DFT results

r2SCAN+rVV10 run on CoZr2 in I4/mcm finished: E_f = -0.16 eV/atom; vs experiment: formation enthalpy = -79.19 kJ/mol (298 K, direct synthesis calorimetry)
r²SCAN run on MgTaN2 in P63/mmc finished: width of the transparency window above the lowest plasmon = 1.35 eV, width of the hyperbolic energy window = 0.12 eV, chroma C* = 5, perceptual lightness L* = 58, red–green coordinate a* = -4, b* component in CIE L*a*b* color space = -3
r²SCAN run on Rh2MgO4 in P2/m finished: calculated density = 6.44 g/cm³, E_hull (compound itself excluded from the hull) = 125 meV per atom, cohesive energy = 4.79 eV/atom
r2SCAN+rVV10 run on Be4Na7KI16 in P-1 finished: E_f = -1.11 eV/atom